{"formula": "rhombohedral PbSb2Te4", "sg": "R-3m", "xc": "r2SCAN+rVV10", "remark": "without LO-TO splitting", "highest zone-center phonon [cm-1]": 167}
{"formula": "3R-NbS2", "case": "+2.25% shear, axes [11-20] and [1-100]", "xc": "HSE06+D3(BJ)", "remark": "without LO-TO splitting", "highest zone-center phonon [cm-1]": 412, "observed": "unstrained NbS2 (3-layer polytype, R3m): highest zone-centre phonon = 450 cm⁻¹ (Raman spectroscopy)"}